Simulation summary

When TiC₃O₈ [C2/m] is calculated with GGA-PBEsol (remark: doubtful: it includes the strain energy of another functional's geometry), the heat of formation is -0.27 eV per atom.
We ran SevenNet-0 (machine-learned potential) on KScCuO3 [Imm2] and found that its heat of formation is -1.79 eV per atom.
When GeSc₂Se₂Te₂ [Imm2] is calculated with LDA (remark: doubtful: it includes the strain energy of another functional's geometry), the heat of formation is -0.98 eV per atom.
When ScGeInTe₄ [I-4m2] is calculated with GGA-PBEsol, the heat of formation is -0.42 eV per atom.
When InGa3Al2N6 [P3m1] is calculated with rSCAN (remark: doubtful: it includes the strain energy of another functional's geometry), the heat of formation is -0.81 eV per atom.
When SrZnNF [P4/nmm] is calculated with TPSS, the heat of formation is -1.55 eV per atom.
We ran GGA-PBEsol on M-type YTaO₄ and found that its heat of formation is -3.33 eV per atom. Experimentally, it has a formation enthalpy of -2067 kJ/mol (powder, 298 K, oxide melt solution calorimetry).
We ran MACE-MPA-0 (machine-learned potential) on KLaHfNbO6 [F-43m] and found that its heat of formation is -3.07 eV per atom.
When Pt₂Pd₃Ge₂V₃ [P3m1] is calculated with r²SCAN, the heat of formation is -0.11 eV per atom.
We ran GGA-PBE on CdZnTe₂ [P3m1] and found that its heat of formation is -0.44 eV per atom.
We ran GGA-PBE on In₄NPAs₂ [I-4] (remark: doubtful: it includes the strain energy of another functional's geometry) and found that its heat of formation is -0.08 eV per atom.
When rocksalt LaSe [Fm-3m] is calculated with r²SCAN, the heat of formation is -2.26 eV per atom. In experiments on it, the formation enthalpy is -398.5 kJ/mol, or -2.0651 eV/atom (298 K).
We ran GGA-PBE on GeO2 [I-4m2] and found that its heat of formation is -1.56 eV per atom. Experiment gives GeO2 (phase not stated) a formation enthalpy of -2.004 eV/atom (298 K).
We ran GGA-PBEsol on ferroelectric LiTaO3 [R3c] and found that its heat of formation is -2.79 eV per atom. In experiments on it, the formation enthalpy is -1419.2 kJ/mol, or -2.9418 eV/atom (hexagonal, 298 K).
When Sr₂ZrSnO₆ [Amm2] is calculated with GGA-PBE (remark: doubtful: it includes the strain energy of another functional's geometry), the heat of formation is -2.75 eV per atom.
We ran LDA on Zn₂PbO₄ [Fd-3m] (remark: doubtful: it includes the strain energy of another functional's geometry) and found that its heat of formation is -1.42 eV per atom.